HSE06 predicts that YCuSe2 in P2/m has a computed min. direct gap of 1.98 eV and a computed Eg (with SOC) of 1.55 eV.

HSE06 gives Tl2HfTe3O12 in R-3m a computed min. direct gap of 4.06 eV, a computed Eg (with SOC) of 3.54 eV and a computed lowest direct bandgap including spin-orbit interaction of 4.06 eV.

HSE06 gives Fr2Li2GeO4 in P-1 a computed min. direct gap of 4.69 eV, a computed Eg (with SOC) of 4.56 eV and a computed lowest direct bandgap including spin-orbit interaction of 4.64 eV.

HSE06 predicts that CaUO3 in Pmma has a computed min. direct gap of 2.30 eV.

HSE06 gives K2MgP2S6 in P21/c a computed min. direct gap of 4.29 eV and a computed Eg (with SOC) of 4.17 eV.

r2SCAN gives K2LiGaF6 in Fm-3m a computed min. direct gap of 7.59 eV.

HSE06 gives NaGaHfBr6 in P-31c a computed min. direct gap of 3.17 eV, a computed Eg (with SOC) of 2.83 eV and a computed lowest direct bandgap including spin-orbit interaction of 3.11 eV.

HSE06 predicts that Na3WN3 in Cc has a computed min. direct gap of 2.85 eV, a computed Eg (with SOC) of 2.83 eV and a computed lowest direct bandgap including spin-orbit interaction of 2.83 eV.

HSE06 predicts that Ca2MnTiO6 in I4/m has a computed min. direct gap of 2.94 eV.

HSE06 predicts that AgMoCl4 in C2/c has a computed min. direct gap of 3.10 eV.

HSE06 predicts that CuPt2S4 in P2/m has a computed min. direct gap of 1.36 eV, a computed Eg (with SOC) of 0.98 eV and a computed lowest direct bandgap including spin-orbit interaction of 1.34 eV.

r2SCAN+rVV10 gives Ca4CdTe5 in R-3m a computed min. direct gap of 2.17 eV and a computed Eg (with SOC) of 1.40 eV.

HSE06 gives K2NaMnO4 in Fddd a computed min. direct gap of 3.87 eV.

HSE06 gives CsNaPbF6 in P312 a computed min. direct gap of 5.80 eV, a computed Eg (with SOC) of 5.74 eV and a computed lowest direct bandgap including spin-orbit interaction of 5.77 eV.

When Ca3GeO (Imma) is measured, the band gap is 0.8 eV (powder, diffuse reflectance) and the optical gap is 0.8 eV (from a Tauc plot for a direct gap, at room temperature, by diffuse reflectance, on a pressed powder). GW (G0W0@r2SCAN) predicts that Ca3GeO in Pnma has a computed min. direct gap of 0.97 eV, a Z_VBM of 0.72, a quasiparticle renormalization factor Z at the CBM of 0.72, a computed Eg (with SOC) of 0.93 eV and a computed lowest direct bandgap including spin-orbit interaction of 0.93 eV.

HSE06 gives RbGaAl2Br8 in R-3 a computed min. direct gap of 4.75 eV and a computed Eg (with SOC) of 4.60 eV.

HSE06 predicts that CsBaLaCl6 in P-31c has a computed min. direct gap of 6.77 eV and a computed Eg (with SOC) of 6.69 eV.

HSE06 gives C4H10BaN8O6 in P-1 a computed min. direct gap of 3.14 eV and a computed Eg (with SOC) of 3.14 eV.

HSE06 gives C4H5GdN2O7S in P21/c a computed min. direct gap of 4.82 eV.

HSE06 gives BaY2Te4 in Cmcm a computed min. direct gap of 1.50 eV, a computed Eg (with SOC) of 0.80 eV and a computed lowest direct bandgap including spin-orbit interaction of 1.35 eV.

HSE06 gives La2WN4 in Fddd a computed min. direct gap of 2.62 eV, a computed Eg (with SOC) of 2.41 eV and a computed lowest direct bandgap including spin-orbit interaction of 2.62 eV.

HSE06 gives C20H20AgF6N4Sb in I-4 a computed min. direct gap of 4.07 eV, a computed Eg (with SOC) of 4.03 eV and a computed lowest direct bandgap including spin-orbit interaction of 4.03 eV.

HSE06 gives AlHTe in P1 a computed min. direct gap of 3.09 eV, a computed Eg (with SOC) of 2.17 eV and a computed lowest direct bandgap including spin-orbit interaction of 3.06 eV.

r2SCAN+rVV10 predicts that BaSrCdAs2 in Cmc21 has a computed min. direct gap of 0.98 eV.